Simulation summary

compound & symmetry & case & method & remark & result & experimental value \\
\hline
Hg$_4$SnGeSe$_8$ & No. 5 & uniaxial strain ε = +2.4% along [010] & GGA-PBE & - & length of lattice vector a 8.250 Å; lattice parameter b 12.13 Å; unit-cell parameter c 8.253 Å; crystal density 6.535 g/cc; average nearest-neighbor distance 2.564 Å; shortest Sn nearest-neighbour distance 2.584 Å & - \\
NaBaCeAsO6 & F-43m & -4.5% biaxial strain in the (001) plane, other dimensions held & GGA-PBEsol & - & average nearest-neighbor distance 2.023 Å; shortest Ba nearest-neighbour distance 2.751 Å; maximum first-shell bond length around barium 2.815 Å & - \\
Li$_3$Te$_4$TaO$_{12}$ & No. 1 & ε$_{biax}$ = -2.25% in the (001) plane & GGA-PBEsol & - & calculated energy band gap 2.91 eV & - \\
Ta$_2$WMo$_2$ & No. 69 & uniaxial strain ε = +0.8% along [001] & PET-OMAD-S (machine-learned potential) & - & energy relative to the unstrained structure 0.645 meV per atom; uniaxial tensile stress (negative in compression) 1.564 GPa & - \\
HgNiAs & No. 129 & pressurized to 1.5 GPa & GGA-PBEsol & doubtful & average DOS within approximately ±0.2 eV of the Fermi level 0.535 states/eV per atom & - \\
CuAsBr4 & C2/m & at 0.5 GPa & MACE-MPA-0+D3(BJ) (machine-learned potential) & - & minimum optical phonon frequency ω$_{min}$ at the Γ point (imaginary modes negative) -38.04 cm^-1 & - \\
Li$_2$ZrTeO$_6$ & No. 146 & - & GW (G0W0 from PBE) & - & calculated energy band gap 4.85 eV & band gap 4.08 eV \\
GaAlN$_2$ & No. 31 & - & WC & - & directional harmonic mean hole mass ⟨1/m$_h$*⟩⁻¹ 0.578 m₀ & - \\
HfZrO$_4$ & No. 5 & - & SevenNet-l3i5 (machine-learned potential) & - & E$_{form}$ -3.40 eV per atom & - \\
Y2CdSe4 & Fd-3m & at 1.5 GPa & LDA & - & average volume per atom 26.4 Å3/atom & - \\
Zn3SSeTe & Imm2, No. 44 & - & GGA-PBE & - & average volume per atom 24.2 Å3/atom & - \\
FeSbI & No. 31 & - & PBEsol+U & - & minimum optical phonon frequency ω$_{min}$ at the Γ point (imaginary modes negative) 103.5 cm^-1 & - \\
CsRbSr2I6 & P4/mmm & at 2 GPa & GGA-PBE & - & calculated minimum direct energy gap 3.862 eV & - \\
Mg$_4$TeSe$_3$ & No. 215 & - & GGA-PBE & - & directional harmonic mean hole mass ⟨1/m$_h$*⟩⁻¹ 0.483 m₀ & - \\
BeCd$_2$HgSe$_4$ & No. 6 & - & SCAN & - & average electron effective mass 0.09 m₀ & - \\
BaCaTi$_2$O$_6$ & No. 123 & - & LDA & doubtful: it includes the strain energy of another functional's geometry & E$_{form}$ -3.46 eV per atom & - \\
Co$_2$Ni$_3$Si$_{10}$ & No. 12 & ε$_{biax}$ = +2% in the (001) plane & GGA-PBE & - & maximum first-shell bond length around nickel 2.403 Å; ε$_⊥$ (normal to the (001) plane) -1.769 % & - \\
Cd$_3$ZnSe$_4$ & No. 4 & - & GGA-PBE & - & average electron effective mass 0.08 m₀ & - \\
SrPbTi$_2$S$_6$ & No. 123 & pressurized to 1 GPa & LDA & - & average DOS within approximately ±0.2 eV of the Fermi level 0.301 states/eV per atom & - \\
Cd2ZnS2Se & Imm2 & - & GGA-PBEsol & - & calculated minimum direct energy gap 1.029 eV & - \\
SnSb$_2$Te$_4$ & - & 2D form & GLLB-SC & - & calculated energy band gap 1.01 eV & - \\
Li$_3$AgCl$_3$Br & No. 107 & uniaxial strain ε = -2% along [110] & PBE+D3 & - & calculated energy band gap 2.20 eV & - \\
ZrGeO$_4$ & No. 119 & - & PET-OMAD-S (machine-learned potential) & without LO-TO splitting & highest phonon wavenumber at q = 0 (without LO–TO splitting) 711 cm^-1 & ZrGeO4 (I41/a): highest zone-centre phonon 802 cm⁻¹ (powder, Raman spectroscopy) \\
In$_2$GaNAs$_2$ & No. 44 & - & GGA-PBEsol & - & crystal density 5.961 g/cc; average nearest-neighbor distance 2.345 Å; length of lattice vector a 3.881 Å; lattice parameter b 3.991 Å; unit-cell parameter c 16.66 Å; average of the 4 shortest interatomic distances from the N site 2.194 Å & - \\
Al$_3$Ta$_3$N$_8$ & No. 6 & ε$_{biax}$ = +0.75% in the (001) plane & GGA-PBEsol & - & maximum first-shell bond length around nitrogen 2.184 Å; ε$_⊥$ (normal to the (001) plane) -0.716 % & - \\
GaN & - & 2D form & GGA-PBE & - & IP 5.30 eV & - \\
Zn4Se3Te & Cm & - & GGA-PBE & - & length of lattice vector a 13.71 Å; lattice parameter b 4.142 Å; unit-cell parameter c 7.163 Å; crystal density 5.192 g/cc; average nearest-neighbor distance 2.503 Å; cell angle beta (conventional cell) 100.1 degrees & - \\
AlTaS$_4$ & No. 109 & - & SevenNet-0 (machine-learned potential) & - & E$_{form}$ -0.85 eV per atom & - \\
PbZrO$_3$ & No. 38 & - & GGA-PBE & - & average volume per atom 15.0 Å3/atom & volume 14.36 Å³/atom (diffraction) \\
GaSc3O6 & R-3 & at 3 GPa & WC & - & calculated energy band gap 4.19 eV & - \\
C54 TiSi$_2$ & No. 70 & uniaxial strain ε = -1.5% along [001] & r²SCAN & - & average DOS within approximately ±0.2 eV of the Fermi level 0.334 states/eV per atom & - \\
TiTaCN & R3m & - & GGA-PBE & - & average DOS within approximately ±0.2 eV of the Fermi level 0.342 states/eV per atom; average band velocity magnitude at E$_F$ 6.554 10⁵ m/s & - \\